Calculated properties

DFT-r2SCAN gives Pr6P5 (C2/m) (remark: 4f moments left out; the magnetic order is undecided) a largest atomic magnetic moment of 0.03 Bohr magnetons, a saturation magnetic polarisation Js of 0.04 T and a modulus of the electron spin polarization P(EF) of 22 %.
Boltzmann equation in r²SCAN predicts that Ga₃SiCN₃ (Pm, No. 6) has a fractional contribution of intermode tunnelling to κph at room temperature from the phonon Boltzmann equation in r2SCAN of 0.00 %, a κL anisotropy (max/min) at room temperature from the r²SCAN phonon BTE of 1.26, a lowest directional κL at room temperature (r2SCAN) of 121 W m⁻¹ K⁻¹, a mean ratio of phonon line width to phonon frequency at room temperature (DFT-BTE, r2SCAN) of 0.30 % and an average κL at room temperature (BTE, r2SCAN) of 133.44 W m⁻¹ K⁻¹.
DFT-r2SCAN predicts that IrZr₃ (I-42m, No. 121) has a volume of 21 Å³ per atom. In experiments on it, the volume is 20.59 Å³/atom (diffraction).
DFT-r2SCAN gives the (1 1 -1) surface plane of Ti₃HfN (Pm, No. 6) a surface energy per unit area of 2.1 J/m^2.